When monoclinic Ti7NbN8 in C2/m is calculated with GGA-PBEsol, the lattice constant a is 19.63 Å, the lattice constant b is 2.985 Å and the lattice constant c is 5.179 Å. When a C substitutional on N (C_N) (site 2 of 2) in phenacite-type Ge3N4 (1 in every 16 substituted) is calculated with GGA-PBEsol, the lattice constant a is 8.115 Å, the lattice constant c is 3.078 Å, the mean distance from the doped site to its 3 nearest neighbours is 1.899 Å and the change in volume per atom is 1.220 %. When an As substitutional on Sb (As_Sb) in InSb-I (1 in every 16 substituted) is calculated with GGA-PBE, the lattice constant a is 6.611 Å, the mean distance from the doped site to its 4 nearest neighbours is 2.723 Å and the change in volume per atom is -1.286 %. When L12 ScPd3 is calculated with GGA-PBEsol, the lattice constant a is 3.945 Å. Measurements on it find a = 3.969 Å (diffraction). When a Cl substitutional on Se (Cl_Se) in chalcopyrite CuGaSe2 in I-42d (1 in every 20 substituted) is calculated with GGA-PBEsol, the lattice constant a is 5.579 Å, the lattice constant c is 11.14 Å, the mean distance from the doped site to its 4 nearest neighbours is 2.549 Å and the change in volume per atom is 1.002 %. When a Bi substitutional on W (Bi_W) in orthorhombic NbWCN in Pmm2 (doped with 12.5% bismuth) is calculated with GGA-PBE, the lattice constant a is 2.906 Å, the lattice constant b is 2.986 Å, the lattice constant c is 5.133 Å, the mean distance from the doped site to its 6 nearest neighbours is 2.428 Å and the change in volume per atom is 3.095 %. We ran PBE+D3(BJ) on As substituting for Se (site 2 of 5) in Mo4S3Se5 in Pm (10% As) and found that its lattice constant a is 5.600 Å, its lattice constant b is 3.236 Å, its lattice constant c is 12.31 Å, its mean distance from the doped site to its 3 nearest neighbours is 2.532 Å and its change in volume per atom is -1.368 %. When Mg7ZnO8 in Cmmm is calculated with r²SCAN, the lattice constant a is 5.957 Å, the lattice constant b is 8.428 Å and the lattice constant c is 5.957 Å.